DFT results

[r²SCAN+rVV10] WFeBi2 (Cm): atomic volume = 24.7 Å³ per atom
[r²SCAN] TiTaMn2Ge2 (P-62m): atomic volume = 15.2 Å³ per atom
[r²SCAN+U] Y3GaO6 (R-3): atomic volume = 13.4 Å³ per atom
[r²SCAN+rVV10] WS4 (Pc): atomic volume = 27.8 Å³ per atom
[r²SCAN+rVV10] GaSnO2 (Immm): atomic volume = 15.3 Å³ per atom
[r²SCAN] Sr3Al2P4 (C2/c): atomic volume = 24.9 Å³ per atom
[r²SCAN] KMnMoO4F (Pna21): atomic volume = 17.3 Å³ per atom
[r²SCAN] PdSn (P213), without spin polarization: atomic volume = 18.7 Å³ per atom [experiment: PdSn (Pnma): volume 18.74 Å³/atom (diffraction)]